Computed values

Calculations on hexagonal FeZrSb (P6₃mc) with DFT-r2SCAN yield an electronic DOS in a window of about ±0.2 eV centered on the Fermi energy of 0.441 states/eV per atom, an electron spin polarization in an energy window around E_F of -31.60 % and a maximum site-projected spin moment of 2.121 μ_B.
With DFT-r2SCAN, we obtain for RbRh3O6 (C2/m) an electronic DOS in a window of about ±0.2 eV centered on the Fermi energy of 0.789 states/eV per atom.
With DFT-r2SCAN, we obtain for hexagonal Al₃Cu₂IrSc₃ (P6̄2m) an electronic DOS in a window of about ±0.2 eV centered on the Fermi energy of 0.799 states/eV per atom.
Calculations on tetragonal Co₂AlTi (P4/mmm) with AM05 yield an electronic DOS in a window of about ±0.2 eV centered on the Fermi energy of 0.805 states/eV per atom, an average electron speed at the Fermi level of 2.535 10⁵ m/s, an electron spin polarization in an energy window around E_F of 3.25 % and a maximum site-projected spin moment of 0.224 μ_B. Measurements on Co2AlTi (Fm-3m) find an ordered moment of 0.35 μB (for Co).